We ran PBE on a cadmium indium selenide(101) slab in I4̄2m, No. 121 (d_slab = 15.9 Å) and found that its ionization potential is 5.75 eV. When a neutral Se-on-Ga antisite (next to 1 Ga, 1 S and 2 Se) in a sheet of Ga2SeS (36-atom cell) is calculated with HSE06@PBE (remark: doubtful), the ionization potential is 6.00 eV. When a Pt₂GeCO₂(010) slab in Pc, No. 7 (d_slab = 10.8 Å) is calculated with PBE, the ionization potential is 6.16 eV. We ran r²SCAN+D3(BJ) on a 2D sheet of WMoS₃Te in Pm, No. 6 (layer count 1) (remark: doubtful) and found that its ionization potential is 6.07 eV. We ran HSE06 on a sheet of rhombohedral Bi2Se3 in R-3m (3 layers) and found that its ionization potential is 5.83 eV. We ran vdW-DF-cx on a c-boron nitride(110) slab (d_slab = 5.1 Å) and found that its ionization potential is 6.61 eV. We ran LDA on the (110) surface of zircon-type ScAsO4 in I41/amd (9.7 Å film) and found that its ionization potential is 8.01 eV. When a SnGeTe₂(010) slab in Cm, No. 8 (d_slab = 8.6 Å) is calculated with HSE06, the ionization potential is 4.70 eV. We ran r²SCAN+D3(BJ) on a Ga₃PAs₂(112̄0) slab in P3m1, No. 156 (d_slab = 9.9 Å) and found that its ionization potential is 5.31 eV. We ran HSE06@PBE on a (010)-oriented film of CsRbAu₂Se₂ (≈11-Å-thick layer, indices in the ordered crystal's lattice basis) and found that its ionization potential is 4.67 eV. We ran PBEsol on a Ge₃Si(112̄0) slab in P3m1, No. 156 (9.9 Å slab, dangling bonds saturated with H) and found that its ionization potential is 4.51 eV. We ran HSE06 on a sheet of Bi2Sb2SeTe5 in Pm (2 layers) (remark: doubtful) and found that its ionization potential is 5.14 eV. When a (110) film of InP (about 8 Å thick) is calculated with r²SCAN, the ionization potential is 5.52 eV. We ran HSE06 on a wurtzite cadmium selenide(101̄0) slab in P6₃mc, No. 186 (d_slab = 14.9 Å) and found that its ionization potential is 6.22 eV. Experimentally, CdSe (P63mc) has an ionisation energy of 6.62 eV (photoemission). When a tetragonal silicon disulfide(110) slab (d_slab = 11.4 Å) is calculated with PBEsol, the ionization potential is 6.72 eV. We ran r²SCAN on a BaAg₂TiS₄(010) slab in I222, No. 23 (d_slab = 7.0 Å) and found that its ionization potential is 5.84 eV. We ran WC on a PdSeS(100) slab in Pca2₁, No. 29 (d_slab = 5.8 Å) and found that its ionization potential is 5.45 eV. We ran LAK on a sheet of BiSb3Te6 in Pm (1 layer) and found that its ionization potential is 4.97 eV. We ran LDA on a 2D sheet of YBiI₆ in R3, No. 146 (2 monolayers) and found that its ionization potential is 6.65 eV. We ran LDA on a 2D sheet of SiSSe in P3m1, No. 156 (3 monolayers) (remark: doubtful) and found that its ionization potential is 5.91 eV. When an Ag₂LiCl₂Br(112̄0) slab in P3m1, No. 156 (d_slab = 5.8 Å) is calculated with PBE, the ionization potential is 6.35 eV. We ran HSE06 on a 2D sheet of Ge₂SeS and found that its ionization potential is 4.99 eV. We ran PBE on a 2D sheet of Zr₃PtSe₈ and found that its ionization potential is 5.41 eV. We ran PBEsol on a Mg₃CdO₄(010) slab in C2/m, No. 12 (d_slab = 7.7 Å) and found that its ionization potential is 4.35 eV.